ordered Cd<sub>0.25</sub>Mg<sub>0.75</sub>O (Cmmm, orthorhombic)
functional: DFT (r2SCAN)
isotropic shear modulus μ (Hill approximation): 99.26 GPa
VRH Young's modulus: 247.4 GPa
VRH Poisson's ratio: 0.246
isotropic aggregate V<sub>P</sub>: 7.674 km/s
isotropic aggregate V<sub>S</sub>: 4.454 km/s

ordered InP<sub>0.2</sub>As<sub>0.8</sub> (R3m, rhombohedral)
functional: DFT (r2SCAN)
lowest zone-centre optic mode frequency (negative when imaginary): 33.04 cm-1
κ<sub>l</sub>,avg (300 K): 22.87 W/m-K
basal-plane (⊥ c) lattice thermal conductivity at room temperature: 24.10 W/m-K
average lattice thermal conductivity of the isotopically pure crystal at room temperature: 22.91 W/m-K
experimental value: InP0.2As0.8 (alloy, F-43m): thermal conductivity 0.15 W/(cm K) (polycrystal, 300 K, melt-grown)

beta-aluminum titanate (Cmcm, orthorhombic), under uniaxial strain of +2% in the [001] direction
functional: DFT (PBEsol)
mean atomic volume: 10.3 Å^3/atom

Cs<sub>4</sub>Cu<sub>4</sub>Te<sub>3</sub>Se (Cm, monoclinic), under uniaxial strain of -1.5% in the [100] direction
functional: DFT (PBEsol)
elastic strain energy: 0.488 meV/atom
uniaxial tensile stress (negative in compression): -0.263 GPa

C15 TaV2 (Fd-3m)
functional: DFT (r2SCAN)
mean atomic volume: 14.9 Å^3/atom
experimental value: volume 15.29 Å³/atom (diffraction)

Ba<sub>2</sub>SeH<sub>2</sub> (I4/mmm, tetragonal)
functional: TASK
calculated E<sub>g</sub> (direct): 3.531 eV

CdZn<sub>3</sub>SeTe<sub>3</sub> (Amm2, orthorhombic)
functional: r2SCAN+SOC
heat of formation: -0.61 eV/atom

Y<sub>2</sub>Ga<sub>2</sub>AlAs<sub>5</sub> (R3m, rhombohedral)
functional: LC-ωPBE
calculated E<sub>g</sub> (direct): 5.669 eV

Hf<sub>3</sub>AuAl<sub>3</sub>Si<sub>2</sub> (P-62m, hexagonal)
functional: DFT (r2SCAN)
ρ<sub>ph</sub>(300 K) in the ab plane: 121.3 μΩ·cm
phonon-induced electrical resistivity in the c direction at room temperature: 136.0 μΩ·cm
EPC constant λ: 0.902
electron MFP at room temperature: 3.316 nm

CaCu4In (F-43m), +1.5% uniaxial strain along [001], other dimensions held
functional: PET-OMat-S (machine-learned potential)
remark: without LO-TO splitting
top zone-centre optical mode: 234 cm-1

tetragonal tungsten trioxide (P4/ncc, tetragonal), under uniaxial strain of -1.5% in the [110] direction
functional: EV93
calculated E<sub>g</sub> (direct): 1.510 eV
experimental value: unstrained WO3 (P21/c): smallest direct gap 3.5 eV (direct optical gap, photoelectrochemical)

In<sub>2</sub>GaAl<sub>2</sub>As<sub>5</sub> (I-4m2, tetragonal)
functional: OFR2
mean atomic volume: 24.7 Å^3/atom

RbMgInBr6 (P312)
functional: r2SCAN+D3(BJ)-ATM
effective mass of electrons: 0.66 mₑ

1T-hafnium diselenide (P-3m1, trigonal)
functional: r2SCAN+D3(BJ)
calculated band-gap energy: 0.81 eV
experimental value: band gap 1.13 eV (CdI2 type, indirect, optical absorption)

Cs<sub>2</sub>Mg<sub>2</sub>Au<sub>2</sub>SeS<sub>3</sub> (Cm, monoclinic)
functional: DFT (LDA)
remark: doubtful: it includes the strain energy of another functional's geometry
enthalpy of mixing ΔH<sub>mix</sub> from the Cmme end members CsMgAuS<sub>2</sub> and CsMgAuSe<sub>2</sub>: 1.685 meV/atom

Zr<sub>3</sub>Ni<sub>2</sub>Ga (P4/mmm, tetragonal)
functional: hybrid DFT (HSE06)
mean atomic volume: 17.1 Å^3/atom